DFT results

Q: What does PW91 give for NbWAl10 (No. 149) (+1% biaxial strain in the (0001) plane)?
A: The calculated bandgap is 0.00 eV.

Task: estimate the HSE06 result for a freestanding sheet of Bi2PCl2I.
Answer: ionization potential (IP) 5.56 eV

Task: estimate the PBE+D3(BJ) result for SnSSe (P21/m) (-1.6% biaxial strain in the (100) plane).
Answer: d_max from Sn to its first coordination shell 2.703 Å

Q: What does PBEsol give for CrMnS4 (No. 65) (remark: not the ground state)?
A: The net magnetization is 0.80 μ_B/atom.

Q: What does PET-OMat-S (machine-learned potential) give for Mg3MnO4 (Pm-3m) (-2% biaxial strain in the (001) plane)?
A: The atomic volume is 10.0 Å^3/atom.

Task: estimate the LDA result for alpha-Hg2MoO4 (No. 15) (+2.4% uniaxial strain along [001]).
Answer: hole conductivity effective mass (directional harmonic mean) 0.532 m_0

Task: estimate the PBE result for IrNi3Ge2Si2 (No. 6).
Answer: atomic volume 13.7 Å^3/atom

Task: estimate the HSE06 result for GeSi7 (No. 38).
Answer: calculated bandgap 1.13 eV

Task: estimate the LDA result for Cu2TeBr2 (No. 47).
Answer: density of states within about 0.2 eV of the Fermi energy 0.739 states/eV per atom

Q: What does PBEsol give for Hf2TiNbO8 (No. 8)?
A: The atomic volume is 13.5 Å^3/atom.

Task: estimate the PBE result for YScGa4N6 (Cm).
Answer: ΔH_f -0.81 eV atom⁻¹

Task: estimate the PET-OMat-S (machine-learned potential) result for InGa4PSb4 (No. 160).
Answer: ΔH_f -0.11 eV atom⁻¹

Q: What does PBEsol give for Y2Sc3N5 (No. 12)?
A: The atomic volume is 12.5 Å^3/atom.

Q: What does PBE give for Ag2CuSn (No. 25) (+1% uniaxial strain along [001])?
A: The calculated bandgap is 0.00 eV.

Task: estimate the PBE result for TiNbCo4 (No. 51) (+1.6% biaxial strain in the (010) plane).
Answer: net magnetization 0.22 μ_B/atom

Q: What does rev-vdW-DF2 give for Ag5FCl4 (No. 139)?
A: The electron band mass is 0.29 m_0.

Q: What does r²SCAN give for La3Ru4Fe4B6 (No. 42)?
A: The density of states within about 0.4 eV of the Fermi energy is 0.557 states/eV per atom, the spin polarization around the Fermi energy is -16.72 % and the maximum local spin moment is 1.975 Bohr magnetons.

Q: What does WC give for CuInW2O8 (P2) (-1% uniaxial strain along [001])?
A: The calculated bandgap is 0.66 eV.

Task: estimate the MACE-MPA-0 (machine-learned potential) result for PbSi7 (No. 6).
Answer: ΔH_f 0.16 eV atom⁻¹

Q: What does PW91 give for NaCl-type CdSe (+3.6% uniaxial strain along [111], other dimensions held) (remark: doubtful)?
A: The density of states within about 0.2 eV of the Fermi energy is 0.196 states/eV per atom.

Q: What does PBEsol give for PdNi (No. 166)?
A: The density is 10.80 g/cm^3, the mean nearest-neighbor separation is 2.587 Å, the lattice constant a is 2.651 Å, the unit-cell edge length c is 12.52 Å and the ⟨d⟩ from the Pd site to its 12 NNs is 2.619 Å.

Task: estimate the PBEsol result for PbSi4Ge5 (No. 160).
Answer: ΔH_f 0.13 eV atom⁻¹

Q: What does PBE give for tetragonal WSi2 (I4/mmm)?
A: The B_0 is 219 GPa.
Experimentally, it has a bulk modulus of 222 GPa.

Task: estimate the PBE0 result for HfZrO4 (No. 115) (+2.25% shear strain between [001] and [110]).
Answer: calculated lowest direct band-gap energy E_dir 6.824 eV

Q: What does rev-vdW-DF2 give for LiZnSb (No. 129) (+1.5% biaxial strain in the (100) plane)?
A: The atomic volume is 21.8 Å^3/atom.

Q: What does SCAN give for A15 Mo3Pt (No. 223)?
A: The density of states within about 0.2 eV of the Fermi energy is 0.958 states/eV per atom.

Q: What does SevenNet-l3i5 (machine-learned potential) give for FePt3 (No. 123) (+0.5% biaxial strain in the (001) plane)?
A: The energy relative to the unstrained structure is 0.772 meV/atom and the avg. in-plane stress (+ = tension) is 1.634 GPa.

Q: What does EAM (force field) give for C14 Laves phase TiFe2 (No. 194) (-2% biaxial strain in the (11-20) plane)?
A: The atomic volume is 13.0 Å^3/atom.
Measurements on unstrained TiFe2 (P63/mmc) find a volume of 12.89 Å³/atom (diffraction).

Task: estimate the PBE result for Co7Zn3Ga4 (No. 146).
Answer: maximum local spin moment 1.120 Bohr magnetons

Task: estimate the PBE result for NdCo4B4 (No. 86).
Answer: lattice constant a 7.055 Å and unit-cell edge length c 3.795 Å
In the lab, NdCo4B4 (P42/n) shows a = 7.07 Å (298 K).

Q: What does PBEsol give for AlGa3P4 (No. 215) (+1.5% biaxial strain in the (001) plane)?
A: The minimum optical phonon frequency ω_min at the Γ point (imaginary modes negative) is 97.03 cm-1.

Q: What does PET-MAD-S 1.6 (machine-learned potential) give for LuZrNbAl (Pmm2) (remark: without LO-TO splitting)?
A: The highest phonon wavenumber at q = 0 (without LO–TO splitting) is 265 cm-1.